HSE06 hybrid DFT predicts that Mg₂NiRhSb₂ (space group C2/c) has a N(E) within ~0.4 eV of EF of 0.372 states/eV per atom.

DFT (PBEsol) predicts that substitutional tin on the lead site (site 2 of 4) in Pb₈STe₇ (space group P-1) (on 1 of 16 sublattice sites) has a calculated largest eigenvalue gap in the neighborhood of the Fermi level of 0.423 eV and a calculated energy gap between occupied and unoccupied states of 0.423 eV.

optPBE-vdW gives a neutral gold vacancy (site 4 of 7) in Au₁₄InPd (space group Amm2) (32 atoms/cell) a N(E) within ~0.4 eV of EF of 0.291 states/eV per atom.

r2SCAN+SOC gives substitutional lead on the silver site (site 1 of 5) in Ag₁₂Au₃Cu (space group P4/mmm) (on 1 of 24 sublattice sites) (remark: doubtful: it includes the strain energy of another functional's geometry) a substitutional energy of 0.51 eV.

r2SCAN+D3(BJ) gives a two-dimensional structure of Nb₂O₁₁W₂ (space group R-3m) (2-layer) an ionization potential (IP) of 9.33 eV.

DFT (PBEsol) predicts that Hg substituting for In in Ca2Zn3In (space group Cm) (1 in 4) has a substitutional energy of -0.16 eV.

DFT (PBEsol) predicts that Sb substituting for Pt in PtIn2 (space group Fm-3m) (1 in 8) has a substitutional energy of 1.40 eV.

r2SCAN meta-GGA predicts that BaSnRhGe2 (space group Fmm2) has a B0 of 80 GPa.

HSE06 hybrid DFT gives a neutral boron vacancy in BIr₂NiSc (space group P4/mmm) (30-atom supercell, elemental reference states) (remark: doubtful: it includes the strain energy of another functional's geometry) a defect formation energy of 1.45 eV.

DFT (PBEsol) predicts that substitutional arsenic on the oxygen site (5-fold site) in barium aluminate (BaAl₂O₄) (space group P6₃22) (3.12% As doping) has a calculated largest eigenvalue gap in the neighborhood of the Fermi level of 2.449 eV and a calculated energy gap between occupied and unoccupied states of 0.575 eV. In experiments on BaAl2O4 (P63), the optical gap is 6.5 eV (roughly, at 10 K, by ultraviolet excitation spectroscopy, on a powder).

DFT (PBEsol) predicts that the (11-20) surface plane of CaGeZn (space group P-6m2) (film thickness 4.2 Å) has a work function φ of 3.34 eV.

HISS gives Co₃Ni₄Pt₂ (space group C2/m) (remark: doubtful: the cells may be in different spin or electronic states, so their differences needn't come from the stated change) a N(E) within ~0.2 eV of EF of 0.316 states/eV per atom, a DOS spin polarization near EF of -32.54 % and a largest single-site spin moment (m_max) of 2.318 Bohr magnetons.

HSE06 hybrid DFT gives Ti2SiGe3 (space group C222) a N(E) within ~0.4 eV of EF of 0.297 states/eV per atom.

MACE-MPA-0 (machine-learned potential) predicts that Al₂BaO₉Sr₂Ti (space group P-3m1) has a VRH shear modulus G of 78.71 GPa, an E_Hill of 202.2 GPa, a second-order elastic constant C11 of 261.9 GPa, a second-order elastic constant C12 of 105.2 GPa, a second-order elastic constant C13 of 101.7 GPa and a second-order elastic constant C33 of 268.3 GPa.

HSE06 hybrid DFT predicts that the (1 0 0) surface plane of AlIn₂NP₂ (space group Imm2) (film thickness 9.4 Å) has a mean distance to the closest neighbouring atom of 2.216 Å, a slab thickness between the outermost nuclei of 8.499 Å and a minimum interatomic distance of 1.839 Å.

r2SCAN meta-GGA predicts that CaCuMg (space group Pbcm) has a θD from elastic constants of 308.7 K.

r2SCAN meta-GGA gives V2Al3 (space group Cmcm) a mass density of 4.228 g/cm³, a mean distance to the closest neighbouring atom of 2.546 Å, a lattice constant a of 2.652 Å, a b-axis lattice constant of 25.29 Å, a cell parameter along the c axis of 4.283 Å and a mean bond length at the Al site for 2-fold coordination of 2.512 Å.

r2SCAN meta-GGA gives the (1 0 1) surface plane of In₈Zn (space group I4/mmm) (film thickness 8.2 Å) (remark: doubtful) a N(E) within ~0.2 eV of EF of 0.394 states/eV per atom.

DFT (PBEsol) gives a neutral Te vacancy (site 3 of 3) in Cd2Zn4S3Te3 (space group P3m1) (48-atom cell, from the pure elements) a defect formation energy of 3.11 eV.

HSE06 hybrid DFT gives substitutional germanium on the copper site in rhombohedral perovskite CuLaO₃ (on 1 of 8 sublattice sites) a N(E) within ~0.4 eV of EF of 0.206 states/eV per atom.

SCAN gives Na5AuBr2Cl2 (space group C2/m) (remark: doubtful: it includes the strain energy of another functional's geometry) a mixing enthalpy with respect to C2/m Na₅AuCl₄ and C2/m Na₅AuBr₄ of 3.715 meV per atom.

SevenNet-l3i5 (machine-learned potential) predicts that HfNbZr₃ (space group P-1) has an enthalpy of formation of 0.08 eV/atom.

r2SCAN meta-GGA predicts that Al₃GeMn₃Si₂ (space group Fmm2) has a B0 of 181 GPa.

DFT-LDA predicts that a neutral oxygen vacancy in GaLa₃O (space group C2/m) (30-atom supercell, elemental reference states) (remark: doubtful: it includes the strain energy of another functional's geometry) has a defect formation energy of 6.25 eV.

r2SCAN meta-GGA gives substitutional calcium on the yttrium site in M'-yttrium tantalate (space group P2/c) (on 1 of 4 sublattice sites) a total magnetization of the cell of 0.955 Bohr magnetons and a largest single-site spin moment (m_max) of 0.072 Bohr magnetons.

PET-MAD-S 1.6 (machine-learned potential) gives the (0 1 0) surface plane of Cd₂Hg₃S₃Se₂ (space group Imm2) (film thickness 6.3 Å) a surface energy per unit area of 0.33 J m⁻².

rev-vdW-DF2 gives Nb₂PdSeTe₅ (space group Cm) a N(E) within ~0.4 eV of EF of 0.309 states/eV per atom.

optB88-vdW predicts that NiV₃ (space group Pm-3n) has a calculated Eg of 0.00 eV. In experiments on it, the band gap is 0 eV (A15, a metal, no gap).

r2SCAN+D3(BJ) predicts that AsP₆Sb (space group R3) (remark: doubtful: it includes the strain energy of another functional's geometry) has a mixing enthalpy with respect to R3 AsP₃ and R3 SbP₃ of 8.794 meV per atom.

SevenNet-l3i5 (machine-learned potential) predicts that a neutral germanium vacancy (site 4 of 7) in Ge₇SSe₂Te₄ (space group Cm) (42-atom supercell, elemental reference states) has a defect formation energy of 0.10 eV.

HSE06 hybrid DFT predicts that substitutional arsenic on the gallium site (4-fold site) in monoclinic gallium oxide (on 1 of 12 sublattice sites) has a calculated largest eigenvalue gap in the neighborhood of the Fermi level of 2.959 eV and a calculated energy gap between occupied and unoccupied states of 2.959 eV. As measured, undoped Ga2O3 (monoclinic, C2/m) has a band gap of 4.9 eV.

r2SCAN meta-GGA predicts that a neutral native iridium interstitial in GeHfIr (space group Pnma) (24-atom supercell, elemental reference states) has a defect formation energy of 4.17 eV.